Relaxed structures from a DFT study of interstitial Fe in Ta3N5 (Cmcm)

They can include metastable forms and reference structures, such as a clean host or a free molecule. Learned potentials proposed many of the starting structures, and made any amorphous part.

A periodic cell (FeN50Ta30, charge +4, atomic moments summing to 3.7 μB), relaxed in r2SCAN with forces of up to 0.25 eV/Å left:
81
Lattice="0 -10.2616 0 0 0 10.2984 -9.6807 -5.1308 0" pbc="T T T"
Ta -3.888 -11.645 0.549
Ta -7.798 -11.629 0.613
Ta -9.662 -6.498 0.609
Ta -5.832 -6.53 0.632
Ta -1.948 -6.532 0.637
N -5.825 -12.227 0.77
N -7.75 -7.109 0.758
N -3.894 -7.141 0.769
N -0.035 -7.109 0.755
N -1.955 -1.96 0.774
N -7.779 -9.785 1.215
N -3.906 -9.821 1.233
N -0.009 -9.786 1.216
N -5.814 -4.664 1.267
N -1.986 -4.662 1.268
Ta -5.917 -13.317 2.504
Ta -3.902 -8.336 2.522
Ta -1.881 -3.052 2.508
N -7.802 -12.666 2.561
Ta -7.757 -8.277 2.56
Ta -0.043 -8.277 2.557
N -5.823 -7.617 2.614
N -1.961 -7.61 2.605
N -9.665 -7.544 2.571
N -3.893 -2.66 2.644
Fe -3.886 -4.93 3.44
N -7.748 -9.765 3.943
N -0.017 -9.767 3.943
N -5.65 -4.645 3.924
N -2.114 -4.645 3.922
N -3.874 -9.711 4.022
N -3.887 -6.641 4.139
N -5.825 -12.262 4.366
N -9.661 -12.213 4.38
N -7.804 -7.08 4.384
N -1.966 -1.994 4.373
Ta -3.893 -11.65 4.528
Ta -7.734 -11.615 4.529
Ta -0.047 -1.358 4.533
Ta -5.951 -6.561 4.599
Ta -1.832 -6.559 4.606
Ta -7.762 -8.905 5.79
Ta -0.026 -8.907 5.78
N -5.771 -8.23 5.843
N -7.776 -13.422 5.9
Ta -3.894 -8.987 5.896
N -2.004 -8.231 5.856
Ta -5.862 -3.716 5.869
Ta -1.927 -3.713 5.872
N -0.005 -3.162 5.896
N -3.889 -3.119 5.902
N -3.917 -10.787 6.42
N -7.713 -10.743 6.382
N -5.928 -5.59 6.382
N -1.861 -5.588 6.383
N -0.087 -0.479 6.382
N -5.831 -13.002 7.727
Ta -7.788 -12.27 7.741
N -7.741 -7.824 7.703
N -3.887 -7.833 7.744
N -0.033 -7.825 7.714
Ta -9.662 -7.139 7.742
N -1.946 -2.735 7.727
Ta -5.82 -7.115 7.756
Ta -1.941 -7.116 7.755
Ta -3.883 -2.059 7.75
N -3.883 -10.761 9.081
N -7.777 -10.748 9.068
N -5.81 -5.618 9.1
N -1.959 -5.618 9.101
N 0.001 -0.487 9.067
N -7.763 -13.424 9.542
N -5.825 -8.291 9.535
N -1.958 -8.29 9.541
N -3.89 -3.179 9.549
N -0.018 -3.162 9.537
Ta -7.764 -8.899 9.679
Ta -3.894 -8.873 9.674
Ta -0.02 -8.899 9.677
Ta -5.841 -3.771 9.694
Ta -1.945 -3.777 9.696

A periodic cell (FeN50Ta30, charge +4, atomic moments summing to 3.7 μB), relaxed in r2SCAN with forces of up to 0.23 eV/Å left:
81
Lattice="0 -10.2616 0 0 0 10.2984 -9.6807 -5.1308 0" pbc="T T T"
Ta -3.872 -11.593 0.612
Ta -5.803 -6.456 0.62
N -5.805 -12.201 0.727
Ta -7.733 -11.657 0.698
N -7.792 -7.144 0.679
N -3.885 -7.073 0.727
N -0.001 -7.146 0.748
Ta -1.943 -6.532 0.693
N -1.894 -2.015 0.677
Ta -0.001 -1.264 0.72
N -7.644 -9.785 1.22
N -3.818 -9.757 1.215
N -2.055 -4.656 1.206
N -5.864 -4.62 1.217
N -0.001 -9.738 1.253
N -5.834 -7.54 2.542
N -3.86 -2.411 2.543
N -7.745 -12.623 2.565
Ta -7.749 -8.262 2.6
Ta -3.914 -8.224 2.573
Ta -0.01 -8.196 2.587
N -1.946 -7.496 2.557
Ta -5.785 -3.094 2.574
Ta -1.955 -3.132 2.587
N -0.005 -2.435 2.567
N -9.672 -14.883 3.902
N -7.705 -9.758 3.949
N -3.88 -9.748 3.902
N -5.808 -4.619 3.902
N -1.957 -4.627 3.935
N -5.813 -12.201 4.377
N -7.755 -7.094 4.38
N -3.88 -7.07 4.368
N -0.006 -7.076 4.373
N -1.938 -1.956 4.37
Ta -7.748 -11.607 4.526
Ta -3.874 -11.594 4.51
Ta -5.815 -6.466 4.512
Ta -1.946 -6.478 4.523
Ta -0.007 -1.346 4.495
Ta -3.904 -8.87 5.744
Ta -0.005 -8.857 5.718
Ta -5.779 -3.736 5.742
Ta -7.746 -8.838 5.773
Ta -1.943 -3.71 5.759
N -7.739 -13.391 5.883
N -5.818 -8.27 5.899
N -1.941 -8.265 5.88
N -3.862 -3.132 5.898
N -0.002 -3.124 5.91
N -3.891 -10.715 6.347
N -5.794 -5.584 6.346
N -0.01 -0.435 6.341
N -7.939 -10.707 6.43
N -1.826 -5.58 6.408
Ta -7.707 -12.338 7.648
Ta -1.97 -7.197 7.649
Ta -9.678 -7.038 7.647
N -5.798 -12.944 7.7
Ta -3.859 -12.226 7.693
N -7.743 -7.755 7.73
N -3.881 -7.803 7.701
N 0 -7.825 7.716
Ta -5.81 -7.095 7.689
N -1.938 -2.631 7.737
Fe -9.657 -10.226 8.333
N -1.654 -5.593 9.035
N -8.015 -10.727 9.053
N -3.865 -10.729 9.073
N -5.827 -5.6 9.074
N -0.005 -0.535 9.14
N -9.677 -8.645 9.284
N -7.756 -13.356 9.515
N -5.768 -8.295 9.508
N -1.927 -8.222 9.524
N -3.916 -3.167 9.508
Ta -3.845 -8.874 9.665
Ta -0.005 -8.858 9.653
Ta -5.841 -3.746 9.659
Ta -2.06 -3.691 9.735
Ta -7.623 -8.81 9.758

A periodic cell (FeN50Ta30, charge +1, atomic moments summing to 2.9 μB), relaxed in r2SCAN with forces of up to 0.32 eV/Å left:
81
Lattice="0 -10.2616 0 0 0 10.2984 -9.6807 -5.1308 0" pbc="T T T"
Ta -5.743 -6.54 0.52
Ta -7.731 -11.643 0.599
Ta -3.845 -11.631 0.614
Ta -9.674 -6.502 0.597
Ta -1.908 -6.502 0.608
N -9.664 -12.24 0.745
N -1.924 -1.971 0.749
N -5.794 -12.229 0.75
N -3.839 -7.102 0.752
N -7.724 -7.033 0.802
N -9.638 -14.912 1.221
N -7.732 -9.787 1.188
N -3.857 -9.776 1.211
N -1.926 -4.652 1.212
N -5.891 -4.644 1.222
Ta -5.806 -13.325 2.558
N -7.739 -12.663 2.564
Ta -7.777 -8.303 2.562
Ta -3.883 -8.24 2.563
Ta -0.009 -8.235 2.561
N -5.817 -7.552 2.564
N -1.925 -7.567 2.562
Fe -7.093 -5.727 2.579
Ta -1.935 -3.126 2.561
N -0.001 -2.465 2.564
N -3.857 -2.421 2.561
N -9.62 -14.912 3.905
N -7.725 -9.788 3.939
N -3.852 -9.777 3.919
N -1.922 -4.652 3.917
N -5.884 -4.65 3.91
N -7.724 -7.033 4.323
N -9.666 -12.241 4.378
N -5.795 -12.23 4.374
N -3.84 -7.106 4.374
N -1.927 -1.972 4.375
Ta -7.731 -11.646 4.529
Ta -3.851 -11.633 4.515
Ta -9.678 -6.503 4.53
Ta -1.911 -6.5 4.522
Ta -5.742 -6.544 4.619
Ta -9.664 -14.027 5.76
Ta -7.734 -8.917 5.761
Ta -3.838 -8.91 5.764
Ta -5.788 -3.758 5.758
Ta -1.917 -3.767 5.757
N -7.724 -13.411 5.903
N -9.653 -8.287 5.89
N -5.792 -8.286 5.9
N -1.914 -8.302 5.9
N -3.855 -3.167 5.894
N -3.864 -10.753 6.366
N -7.738 -10.74 6.38
N -5.751 -5.599 6.396
N -1.91 -5.618 6.363
N -0.001 -0.484 6.362
N -9.661 -12.971 7.713
N -5.786 -12.971 7.715
Ta -7.72 -12.289 7.713
Ta -3.838 -12.288 7.715
N -7.722 -7.819 7.716
N -3.849 -7.841 7.715
Ta -5.777 -7.155 7.715
Ta -1.908 -7.15 7.713
Ta -9.649 -7.148 7.714
N -1.912 -2.711 7.713
N -7.731 -10.74 9.047
N -5.754 -5.599 9.037
N -3.856 -10.752 9.057
N -9.669 -5.615 9.061
N -1.908 -5.618 9.06
N -7.727 -13.411 9.525
N -9.655 -8.289 9.538
N -5.792 -8.284 9.533
N -1.916 -8.3 9.528
N -3.857 -3.167 9.536
Ta -9.667 -14.025 9.664
Ta -7.737 -8.913 9.657
Ta -3.842 -8.909 9.66
Ta -5.794 -3.752 9.659
Ta -1.919 -3.768 9.666

A periodic cell (FeN100Ta60, charge +3, atomic moments summing to 4.6 μB), relaxed in r2SCAN with forces of up to 0.12 eV/Å left:
161
Lattice="5.8084 -5.1308 10.2984 5.8084 -5.1308 -10.2984 13.553 5.1308 0" pbc="T T T"
Ta 15.465 -1.357 -9.681
N 13.547 -1.964 -9.538
N 5.81 -4.638 -9.076
Ta 9.676 -3.107 -7.725
Ta 13.534 -3.106 -7.722
N 11.61 -2.41 -7.722
N 15.477 -2.435 -7.725
N 5.811 -4.64 -6.374
N 9.672 -4.638 -6.375
N 13.534 -4.633 -6.374
N 15.498 0.484 -6.371
N 9.681 -1.962 -5.909
N 13.549 -1.961 -5.907
N 17.422 -1.99 -5.906
N 21.297 -1.99 -5.906
Ta 9.687 -6.486 -5.763
Ta 7.747 -1.378 -5.773
Ta 11.614 -1.361 -5.766
Ta 15.474 -1.362 -5.759
Ta 19.36 -1.353 -5.753
Ta 13.548 -3.754 -4.53
Ta 5.811 -3.747 -4.529
Ta 9.681 -3.749 -4.531
Ta 17.433 -3.721 -4.484
Ta 15.498 1.375 -4.532
N 15.489 -3.156 -4.393
N 3.877 -3.148 -4.384
N 7.747 -3.118 -4.39
N 11.614 -3.142 -4.381
N 19.362 -3.135 -4.369
N 13.555 1.973 -4.391
N 9.675 -5.604 -3.927
N 13.544 -5.607 -3.93
N 7.75 -0.464 -3.9
N 11.609 -0.469 -3.91
N 15.484 -0.478 -3.918
N 19.369 -0.467 -3.919
N 11.623 -7.821 -2.584
Ta 9.702 -7.135 -2.577
Ta 13.566 -7.143 -2.593
N 5.808 -2.696 -2.566
N 9.684 -2.701 -2.567
N 13.555 -2.684 -2.568
N 17.425 -2.711 -2.586
N 21.3 -2.708 -2.59
Ta 3.88 -2.017 -2.567
Ta 11.61 -2.008 -2.573
Ta 15.483 -2.001 -2.576
Ta 19.366 -1.998 -2.562
N 11.614 2.413 -2.567
N 15.486 2.417 -2.561
Ta 13.557 3.12 -2.582
Ta 7.748 -2.021 -2.547
N 9.696 -5.607 -1.231
N 13.567 -5.605 -1.245
N 17.437 -5.6 -1.229
N 21.28 -5.605 -1.224
N 3.876 -0.479 -1.226
N 7.744 -0.477 -1.223
N 11.556 -0.472 -1.204
N 15.552 -0.473 -1.208
N 19.37 -0.476 -1.222
N 9.682 -8.283 -0.772
N 13.559 -8.276 -0.773
N 7.749 -3.156 -0.754
N 19.364 -3.152 -0.763
N 9.688 1.973 -0.752
N 13.55 1.985 -0.766
N 3.864 -3.164 -0.747
N 11.629 -3.139 -0.741
N 15.489 -3.136 -0.745
Ta 11.618 -8.878 -0.627
Ta 5.807 -3.756 -0.616
Ta 9.683 -3.762 -0.621
Ta 13.559 -3.775 -0.641
Ta 17.435 -3.754 -0.609
Ta 21.3 -3.747 -0.606
Ta 7.747 1.371 -0.615
Ta 11.632 1.379 -0.628
Ta 15.478 1.382 -0.632
Ta 9.687 -6.499 0.616
Ta 13.556 -6.519 0.601
Ta 17.421 -6.498 0.623
Ta 3.892 -1.354 0.611
Ta 7.742 -1.359 0.625
Ta 11.606 -1.386 0.613
Ta 15.505 -1.385 0.615
Ta 19.376 -1.359 0.628
Ta 13.552 3.787 0.602
N 11.621 -7.102 0.752
N 15.492 -7.103 0.754
N 5.809 -1.964 0.756
N 9.678 -1.952 0.766
N 17.438 -1.954 0.766
N 21.308 -1.974 0.757
N 13.557 -1.937 0.803
N 11.61 3.166 0.761
N 15.491 3.165 0.758
N 13.557 -4.659 1.201
N 5.816 -4.641 1.226
N 9.677 -4.646 1.219
N 17.427 -4.643 1.22
N 21.3 -4.644 1.225
N 3.876 0.491 1.222
N 7.739 0.495 1.224
N 11.826 0.479 1.279
N 15.278 0.478 1.278
Ta 13.556 -3.178 2.541
Ta 11.603 2.099 2.549
Ta 15.501 2.1 2.546
Ta 11.615 -8.236 2.573
N 9.688 -7.548 2.574
N 13.555 -7.535 2.575
Ta 5.82 -3.11 2.571
Ta 9.677 -3.124 2.56
Ta 17.436 -3.119 2.566
Ta 21.303 -3.11 2.577
N 11.612 -2.468 2.573
N 15.504 -2.462 2.571
N 3.88 -2.435 2.572
N 7.742 -2.42 2.57
N 19.376 -2.422 2.572
N 13.552 2.754 2.574
Fe 13.556 -0.09 2.937
N 5.826 -4.639 3.924
N 9.681 -4.636 3.934
N 17.433 -4.635 3.937
N 11.915 0.488 3.9
N 15.197 0.487 3.901
N 13.561 -4.617 3.963
N 13.559 -1.785 4.222
N 11.622 -7.092 4.388
N 5.801 -1.963 4.387
N 21.311 -1.973 4.391
N 9.662 -1.937 4.369
N 17.452 -1.942 4.372
Ta 9.689 -6.494 4.529
Ta 7.723 -1.354 4.523
Ta 19.39 -1.357 4.524
Ta 11.554 -1.411 4.597
Ta 15.557 -1.408 4.601
Ta 5.812 -3.76 5.766
Ta 9.672 -3.77 5.773
Ta 13.56 -3.797 5.806
Ta 17.447 -3.764 5.772
Ta 15.487 1.411 5.818
N 3.874 -3.158 5.897
N 7.754 -3.159 5.899
N 11.644 -3.105 5.861
N 15.477 -3.104 5.868
N 9.698 -5.606 6.384
N 11.504 -0.459 6.367
N 15.611 -0.46 6.372
N 19.377 -0.48 6.374
N 9.696 -2.703 7.71
N 13.56 -2.672 7.72
Ta 11.618 -1.992 7.75
Ta 15.497 -1.995 7.757
N 19.361 -0.472 9.067
N 11.621 -3.147 9.53
Ta 9.685 -3.755 9.675

A periodic cell (FeN50Ta30, charge +3, atomic moments summing to 4.5 μB), relaxed in r2SCAN with forces of up to 0.27 eV/Å left:
81
Lattice="0 -10.2616 0 0 0 10.2984 -9.6807 -5.1308 0" pbc="T T T"
Ta -7.728 -11.655 0.64
N -3.878 -7.003 0.646
Ta -0.016 -1.396 0.643
Ta -3.871 -11.672 0.658
N -9.643 -12.27 0.786
N -5.804 -12.279 0.787
N -7.787 -7.141 0.781
Ta -5.914 -6.542 0.756
Ta -1.829 -6.545 0.754
N -1.949 -2.018 0.784
N -7.745 -9.813 1.246
N -3.875 -9.772 1.219
N -0.021 -9.813 1.244
N -5.926 -4.677 1.256
N -1.836 -4.678 1.254
Ta -9.665 -13.433 2.608
N -7.749 -12.744 2.604
Ta -7.785 -8.304 2.603
Ta -3.884 -8.289 2.583
N -5.799 -7.587 2.556
N -1.958 -7.583 2.555
Ta -5.828 -3.158 2.62
Ta -1.942 -3.159 2.616
N -0.008 -2.483 2.6
N -3.879 -2.442 2.595
N -9.676 -14.959 3.94
N -7.75 -9.828 3.941
N -3.877 -9.809 3.923
N -5.752 -4.69 3.951
N -1.987 -4.69 3.951
N -5.82 -12.278 4.416
N -7.729 -7.151 4.396
N -0.028 -7.156 4.402
N -3.878 -7.145 4.399
N -1.935 -2.016 4.413
Ta -7.761 -11.683 4.546
Ta -3.875 -11.712 4.549
Ta -9.673 -6.55 4.55
Ta -5.811 -6.521 4.564
Ta -1.946 -6.522 4.564
Ta -3.875 -8.96 5.698
Ta -9.659 -14.082 5.774
Ta -7.772 -8.953 5.771
Ta -5.82 -3.79 5.791
Ta -1.931 -3.79 5.79
N -7.743 -13.461 5.917
N -3.873 -3.178 5.922
N -0.004 -3.2 5.919
N -5.79 -8.354 5.98
N -1.959 -8.354 5.983
N -7.765 -10.787 6.386
N -3.877 -10.769 6.383
N -9.676 -5.658 6.387
N -5.907 -5.654 6.397
N -1.856 -5.652 6.397
N -9.624 -13.018 7.728
N -5.798 -13.015 7.745
Ta -7.713 -12.307 7.736
Ta -3.868 -12.305 7.731
N -7.803 -7.884 7.737
Ta -5.935 -7.223 7.678
Ta -1.804 -7.22 7.678
N -1.949 -2.752 7.749
Ta -0.023 -2.045 7.74
N -3.875 -7.55 7.894
N -7.727 -10.785 9.095
N -3.87 -10.779 9.085
Fe -3.874 -5.985 9.144
N -5.732 -5.622 9.1
N -2.014 -5.619 9.096
N -0.016 -0.525 9.095
N -5.83 -8.323 9.541
N -1.918 -8.311 9.542
N -7.753 -13.442 9.556
N -3.878 -3.182 9.578
N -0.001 -3.187 9.559
Ta -3.879 -8.953 9.682
Ta -7.746 -8.941 9.698
Ta -0.013 -8.944 9.703
Ta -5.857 -3.718 9.74
Ta -1.905 -3.718 9.734

A periodic cell (FeN50Ta30, charge +4, net moment 4 μB), relaxed in HSE06 with forces of up to 0.12 eV/Å left:
81
Lattice="0 -10.2616 0 0 0 10.2984 -9.6807 -5.1308 0" pbc="T T T"
Ta -7.749 -11.62 0.632
Ta -0.03 -1.359 0.639
N -5.775 -12.283 0.725
N -3.896 -7.001 0.662
Ta -5.91 -6.521 0.747
N -2.014 -2.021 0.718
N -9.668 -12.243 0.769
Ta -3.89 -11.519 0.755
N -7.8 -7.113 0.765
Ta -1.87 -6.526 0.75
N -7.725 -9.784 1.233
N -0.066 -9.783 1.233
N -3.885 -9.686 1.232
N -5.97 -4.658 1.245
N -1.829 -4.659 1.245
Ta -9.676 -13.398 2.599
N -7.756 -12.705 2.576
Ta -7.806 -8.267 2.598
Ta -3.903 -8.188 2.595
N -5.83 -7.536 2.557
N -1.963 -7.532 2.558
Ta -5.849 -3.143 2.607
Ta -1.956 -3.146 2.606
N -3.896 -2.408 2.605
N -0.039 -2.445 2.572
N -7.767 -9.777 3.941
N -3.897 -9.763 3.908
N -0.011 -9.779 3.939
N -5.785 -4.641 3.958
N -1.994 -4.641 3.96
N -5.837 -12.245 4.397
N -7.755 -7.112 4.385
N -3.897 -7.099 4.388
N -0.038 -7.115 4.391
N -1.953 -1.983 4.394
Ta -3.892 -11.687 4.526
Ta -7.772 -11.632 4.54
Ta -0.016 -1.368 4.544
Ta -5.844 -6.47 4.568
Ta -1.947 -6.473 4.569
Ta -3.892 -8.905 5.636
Ta -9.677 -14.024 5.769
Ta -7.785 -8.896 5.769
Ta -5.846 -3.73 5.788
Ta -1.936 -3.733 5.786
N -7.758 -13.402 5.914
N -3.888 -3.108 5.911
N -0.021 -3.143 5.918
N -5.79 -8.295 5.982
N -1.991 -8.292 5.98
N -7.784 -10.735 6.367
N -3.886 -10.712 6.375
N -5.913 -5.596 6.387
N -1.88 -5.595 6.388
N -0.009 -0.475 6.367
N -9.654 -12.975 7.713
Ta -7.741 -12.243 7.724
Ta -3.883 -12.206 7.663
N -7.806 -7.833 7.723
Ta -5.932 -7.161 7.678
Ta -1.839 -7.162 7.677
Ta -0.028 -1.98 7.727
N -5.816 -12.92 7.758
N -1.965 -2.649 7.766
N -3.89 -7.339 7.969
Fe -3.891 -5.59 9.028
N -7.764 -10.75 9.101
N -5.753 -5.607 9.102
N -2.035 -5.605 9.099
N -0.018 -0.488 9.104
N -3.899 -10.816 9.186
N -3.895 -3.687 9.374
N -7.795 -13.41 9.533
N -9.67 -8.286 9.538
N -5.832 -8.289 9.515
N -1.946 -8.278 9.514
Ta -7.745 -8.901 9.69
Ta -3.895 -8.869 9.668
Ta -0.043 -8.902 9.691
Ta -5.928 -3.685 9.739
Ta -1.861 -3.682 9.739

A periodic cell (FeN50Ta30, charge +3, net moment 5 μB), relaxed in HSE06 with forces of up to 0.14 eV/Å left:
81
Lattice="0 -10.2616 0 0 0 10.2984 -9.6807 -5.1308 0" pbc="T T T"
Ta -7.75 -11.671 0.61
Ta -3.869 -11.663 0.609
Ta -5.783 -6.563 0.586
Ta -1.95 -6.533 0.615
Ta -0.035 -1.435 0.592
N -5.817 -12.292 0.76
N -0.008 -7.159 0.765
N -3.875 -7.128 0.774
N -1.951 -1.991 0.774
N -7.751 -7.021 0.902
N -7.748 -9.803 1.185
N -3.877 -9.812 1.21
N -1.953 -4.679 1.208
N -9.399 -14.952 1.273
N -6.106 -4.688 1.272
Ta -5.808 -13.338 2.574
N -7.755 -12.662 2.575
Ta -7.765 -8.353 2.575
Ta -3.899 -8.298 2.575
Ta -0.032 -8.206 2.573
N -5.81 -7.628 2.577
N -1.947 -7.6 2.574
Fe -7.747 -5.296 2.58
Ta -1.95 -3.167 2.575
N -3.884 -2.485 2.575
N -0.019 -2.505 2.577
N -9.388 -14.957 3.879
N -3.871 -9.813 3.944
N -6.12 -4.694 3.877
N -1.943 -4.681 3.946
N -7.74 -9.807 3.97
N -7.753 -7.037 4.267
N -5.818 -12.297 4.391
N -0.009 -7.165 4.384
N -3.874 -7.128 4.376
N -1.953 -1.994 4.378
Ta -7.752 -11.675 4.545
Ta -3.87 -11.664 4.543
Ta -1.952 -6.535 4.54
Ta -5.786 -6.567 4.565
Ta -0.035 -1.437 4.56
Ta -9.675 -14.034 5.784
Ta -7.75 -8.941 5.794
Ta -3.87 -8.934 5.771
Ta -5.826 -3.768 5.785
Ta -1.947 -3.801 5.773
N -7.749 -13.404 5.928
N -9.668 -8.275 5.889
N -5.824 -8.274 5.89
N -1.933 -8.322 5.904
N -3.88 -3.196 5.907
N -7.76 -10.756 6.389
N -3.902 -10.779 6.374
N -5.73 -5.626 6.351
N -1.922 -5.647 6.374
N -0.086 -0.497 6.35
N -9.679 -13.034 7.726
N -5.813 -13.033 7.724
Ta -7.741 -12.306 7.725
N -3.879 -7.863 7.726
N -7.743 -7.821 7.728
Ta -1.944 -7.175 7.725
Ta -5.79 -7.141 7.724
N -1.927 -2.728 7.727
Ta -3.852 -2.048 7.726
Ta -0.002 -2.011 7.726
N -7.75 -10.755 9.062
N -3.897 -10.778 9.074
N -5.733 -5.625 9.096
N -1.915 -5.646 9.075
N -0.075 -0.496 9.098
N -7.749 -13.402 9.527
N -1.935 -8.323 9.55
N -3.88 -3.193 9.547
N -9.668 -8.273 9.566
N -5.827 -8.271 9.565
Ta -9.678 -14.032 9.664
Ta -7.75 -8.941 9.65
Ta -3.872 -8.932 9.679
Ta -5.827 -3.768 9.663
Ta -1.948 -3.8 9.676

A periodic cell (FeN50Ta30, charge +2, net moment 4 μB), relaxed in HSE06 with forces of up to 0.14 eV/Å left:
81
Lattice="0 -10.2616 0 0 0 10.2984 -9.6807 -5.1308 0" pbc="T T T"
Ta -7.749 -11.657 0.615
Ta -3.877 -11.666 0.616
Ta -5.789 -6.561 0.582
Ta -1.944 -6.536 0.618
Ta -0.029 -1.429 0.589
N -5.821 -12.286 0.757
N -0.006 -7.156 0.761
N -7.752 -7.073 0.823
N -3.873 -7.133 0.772
N -1.954 -1.997 0.772
N -7.75 -9.796 1.197
N -3.881 -9.812 1.214
N -1.952 -4.68 1.213
N -9.459 -14.955 1.261
N -6.042 -4.693 1.258
N -7.757 -12.6 2.576
Ta -7.768 -8.311 2.573
Ta -3.895 -8.285 2.573
Ta -0.005 -8.225 2.573
N -5.817 -7.6 2.575
N -1.938 -7.604 2.573
Fe -7.734 -5.359 2.598
Ta -1.959 -3.158 2.574
Ta -5.841 -3.096 2.575
N -3.897 -2.488 2.575
N -0.018 -2.483 2.575
N -9.447 -14.957 3.893
N -3.877 -9.811 3.938
N -6.041 -4.693 3.896
N -1.942 -4.681 3.942
N -7.747 -9.795 3.958
N -7.751 -7.066 4.322
N -5.822 -12.286 4.393
N -0.006 -7.158 4.388
N -3.872 -7.132 4.375
N -1.956 -1.996 4.377
Ta -7.752 -11.657 4.538
Ta -3.879 -11.664 4.538
Ta -1.945 -6.537 4.535
Ta -5.787 -6.561 4.575
Ta -0.035 -1.431 4.568
Ta -9.673 -14.037 5.776
Ta -7.749 -8.928 5.782
Ta -3.865 -8.934 5.77
Ta -5.825 -3.773 5.776
Ta -1.95 -3.8 5.771
N -7.747 -13.411 5.928
N -9.678 -8.285 5.899
N -5.813 -8.286 5.904
N -1.93 -8.321 5.904
N -3.882 -3.192 5.906
N -3.894 -10.78 6.372
N -7.755 -10.749 6.386
N -5.74 -5.628 6.365
N -1.927 -5.647 6.371
N -0.082 -0.498 6.359
N -9.678 -13.023 7.726
N -5.813 -13.018 7.725
Ta -7.738 -12.3 7.727
N -3.868 -7.866 7.726
N -7.744 -7.813 7.727
Ta -5.787 -7.153 7.728
Ta -1.935 -7.175 7.725
N -1.937 -2.733 7.726
Ta -3.858 -2.049 7.727
Ta -0.005 -2.023 7.728
N -3.888 -10.779 9.078
N -7.751 -10.749 9.066
N -5.744 -5.628 9.087
N -1.921 -5.648 9.076
N -0.07 -0.5 9.089
N -7.748 -13.413 9.524
N -5.814 -8.288 9.548
N -1.931 -8.322 9.549
N -3.883 -3.193 9.546
N -0.001 -3.157 9.55
Ta -9.676 -14.037 9.671
Ta -7.751 -8.925 9.666
Ta -3.868 -8.932 9.678
Ta -5.828 -3.774 9.674
Ta -1.953 -3.802 9.678

A periodic cell (FeN50Ta30, charge +1, net moment 3 μB), relaxed in HSE06 with forces of up to 0.13 eV/Å left:
81
Lattice="0 -10.2616 0 0 0 10.2984 -9.6807 -5.1308 0" pbc="T T T"
Ta -7.748 -11.65 0.613
Ta -3.874 -11.673 0.621
Ta -5.801 -6.549 0.609
Ta -1.945 -6.54 0.623
Ta -0.013 -1.418 0.612
N -5.822 -12.281 0.753
N -7.75 -7.083 0.817
N -3.874 -7.141 0.766
N -0.004 -7.149 0.757
N -1.95 -2.001 0.772
N -7.75 -9.794 1.198
N -3.866 -9.819 1.213
N -5.992 -4.688 1.247
N -1.963 -4.685 1.212
N -9.517 -14.948 1.25
Ta -9.669 -13.358 2.575
Ta -5.861 -13.364 2.575
N -7.759 -12.582 2.575
Ta -7.764 -8.282 2.572
Ta -3.885 -8.298 2.573
N -5.794 -7.651 2.573
N -1.934 -7.588 2.574
Fe -7.763 -5.222 2.615
Ta -1.961 -3.162 2.574
N -3.903 -2.48 2.574
N -0.032 -2.532 2.573
N -9.519 -14.945 3.907
N -3.861 -9.818 3.939
N -5.98 -4.686 3.909
N -1.957 -4.684 3.942
N -7.743 -9.791 3.955
N -7.751 -7.072 4.323
N -5.824 -12.278 4.395
N -3.874 -7.142 4.381
N -0.005 -7.146 4.391
N -1.953 -2.001 4.376
Ta -3.877 -11.671 4.534
Ta -7.751 -11.649 4.542
Ta -5.802 -6.549 4.546
Ta -1.948 -6.54 4.53
Ta -0.018 -1.419 4.544
Ta -7.748 -8.931 5.776
Ta -3.873 -8.93 5.767
Ta 0.001 -8.911 5.777
Ta -5.819 -3.78 5.776
Ta -1.944 -3.799 5.768
N -7.747 -13.419 5.927
N -9.678 -8.295 5.904
N -5.814 -8.297 5.907
N -1.933 -8.322 5.908
N -3.879 -3.194 5.908
N -7.756 -10.751 6.389
N -3.896 -10.78 6.37
N -5.764 -5.636 6.362
N -1.925 -5.646 6.372
N -0.056 -0.505 6.359
N -9.68 -13.014 7.727
N -5.811 -13.011 7.726
Ta -7.736 -12.305 7.727
N -3.868 -7.865 7.726
N -7.744 -7.819 7.727
Ta -9.68 -7.161 7.727
Ta -5.792 -7.162 7.726
Ta -1.933 -7.173 7.726
N -1.938 -2.73 7.726
Ta -3.859 -2.044 7.727
N -7.748 -10.753 9.062
N -3.889 -10.781 9.078
N -5.758 -5.638 9.088
N -1.92 -5.648 9.076
N -0.049 -0.507 9.091
N -7.748 -13.422 9.525
N -5.814 -8.298 9.545
N -1.933 -8.323 9.545
N -3.88 -3.196 9.544
N 0 -3.167 9.546
Ta -7.751 -8.928 9.67
Ta -3.875 -8.929 9.68
Ta -0.001 -8.911 9.672
Ta -5.822 -3.782 9.674
Ta -1.947 -3.801 9.68
